Calculated properties

PBE+U run on cubic cesium manganese trifluoride (space group Pm-3m) finished: largest atomic spin magnetic moment = 4.553 μ_B, Voigt–Reuss–Hill shear modulus = 34.53 GPa, isotropic Young's modulus in the Voigt–Reuss–Hill (VRH) scheme = 88.13 GPa, Poisson's ratio (Hill) = 0.276, longitudinal wave velocity of the polycrystalline aggregate = 4.816 km/s, transverse wave speed c_T in a polycrystalline solid = 2.679 km/s [measured: ordered moment 4.77 μB (for Mn, 10 K, neutron powder diffraction)]
DFT-HSE06 run on Rb4GaVF12 (space group P-3m1) finished: calculated minimum vertical band gap = 2.838 eV